Relaxed structures from a DFT study of interstitial C in GaP (F-43m)

They can include metastable forms and reference structures, such as a clean host or a free molecule. Learned potentials proposed many of the starting structures, and made any amorphous part.

A periodic cell (CGa27P27, charge +1, atomic moments summing to 0.5 μB), relaxed in r2SCAN with forces of up to 0.22 eV/Å left:
55
Lattice="-8.178 0 8.178 0 8.178 8.178 -8.178 8.178 0" pbc="T T T"
Ga -2.729 5.448 2.718
Ga -8.192 5.547 2.726
Ga -2.738 0.059 2.752
Ga -5.479 2.977 2.818
P -6.802 6.851 4.111
P -9.525 9.564 4.109
P -4.039 4.181 4.164
Ga -8.134 2.869 5.429
Ga -10.869 5.408 5.481
Ga -5.421 5.542 5.501
Ga -8.174 8.196 5.471
Ga -10.866 10.935 5.461
Ga -13.424 7.968 5.647
P -6.768 4.129 6.829
P -9.535 6.81 6.822
P -12.246 9.575 6.827
P -6.811 9.558 6.83
P -9.534 12.297 6.849
P -4.063 6.893 6.863
Ga -8.195 5.401 8.149
Ga -8.175 0.068 8.189
Ga -13.606 5.458 8.196
Ga -2.716 5.502 8.203
Ga -10.9 8.176 8.177
Ga -5.455 8.231 8.217
Ga -13.63 10.926 8.203
Ga -8.155 10.925 8.184
Ga -2.737 10.88 8.2
P -9.549 4.077 9.54
P -6.816 6.735 9.468
P -9.543 9.56 9.535
P -12.241 12.277 9.543
P -6.852 12.349 9.54
P -9.554 15.075 9.545
P -12.26 6.832 9.554
P -14.978 9.565 9.563
P -4.161 9.609 9.639
Ga -8.404 7.918 10.701
Ga -8.176 2.745 10.911
Ga -13.62 8.202 10.922
Ga -10.904 10.917 10.927
Ga -13.628 13.612 10.908
P -6.487 8.743 11.873
P -9.533 12.311 12.236
P -9.591 6.787 12.308
P -12.261 9.563 12.283
C -6.8 10.299 12.329
P -14.987 12.27 12.28
P -12.187 14.922 12.27
Ga -13.626 10.918 13.646
Ga -16.346 13.626 13.633
Ga -10.891 8.241 13.659
P -9.481 9.602 14.96
P -12.256 12.26 15.015
P -15.011 14.985 15.037
